GFN1-xTB (tight binding) run on B3 AlP, (110) in-plane biaxial strain of -1% finished: energy relative to the unstrained cell = 1.918 meV/atom, mean in-plane stress, positive in tension = -1.454 GPa
PBE+D3(BJ) run on Sc2Sb2Se3Te3 (space group Cm) finished: volume = 26.1 Å³ per atom
DFT (PBEsol) run on HfSe6Zr2 (space group Immm, orthorhombic) finished: volume = 22.5 Å³ per atom
r2SCAN meta-GGA run on Si (space group C2/m, monoclinic), (001) in-plane biaxial strain of +0.8% (remark: without LO-TO splitting) finished: highest zone-center phonon frequency = 539 cm⁻¹ [lab value: unstrained Si (Fd-3m): highest zone-centre phonon = 523 cm⁻¹ (298 K, Raman scattering)]
GW (G0W0 from PBE) run on TiNiSi (space group F-43m) finished: computed band gap = 1.10 eV
DFT (PBEsol) run on KCo2SbAs (space group I4mm), -0.75% uniaxial strain along [001] finished: mean transverse strain = 0.164 %
DFT (PBEsol) run on hexagonal Si2Y finished: density = 4.317 g/cm³, lattice constant a = 4.073 Å, lattice constant c = 3.884 Å [lab value: density = 4.265 g/cm³ (hexagonal, X-ray), a = 3.83, c = 4.14 Å (diffraction)]
DFT (PBEsol) run on MoO6V3 (space group R3, rhombohedral), (0001) in-plane biaxial strain of +1.6% finished: density of states within about 0.2 eV of the Fermi level = 0.384 states/eV per atom, spin polarisation near the Fermi level = 53.19 %, largest spin moment on one atom = 1.237 μB, energy relative to the unstrained cell = 4.048 meV/atom, mean in-plane stress, positive in tension = 4.154 GPa
DFT (PBE) run on PtSe2Te2V (space group Pm, monoclinic) finished: net magnetic moment = 0.18 μB per atom
SevenNet-0 (machine-learned potential) run on AlGaO6Sc2 (space group Cm, monoclinic) finished: lowest optical phonon at the zone centre (negative if imaginary) = 73.44 cm⁻¹
r2SCAN meta-GGA run on BiFeO3 (space group P4mm, tetragonal) finished: largest spin moment on one atom = 3.909 μB [lab value: BiFeO3 (rhombohedrally distorted perovskite, R3c): ordered moment = 4.11 μB (single crystal, for Fe)]
DFT (PBEsol) run on GeSn (space group I-4m2, tetragonal), ε_[110] = +1.2%, uniaxial finished: computed band gap = 0.00 eV
GFN1-xTB (tight binding) run on Ge3Si2Sn (space group Imm2, orthorhombic) (remark: without LO-TO splitting) finished: highest zone-center phonon frequency = 351 cm⁻¹
GFN1-xTB (tight binding) run on Ga4AlPAs4 (space group R3m), -2% biaxial strain in the (0001) plane finished: volume = 22.5 Å³ per atom
DFT (PBEsol) run on PtNiSi2 (space group Pmc21) finished: volume = 13.3 Å³ per atom
DFT (PBEsol) run on FeLaO6Sc2 (space group I-42m, tetragonal) (remark: not the ground state) finished: hole mass (harmonic mean over directions) = 0.914 m_e, largest spin moment on one atom = 3.901 μB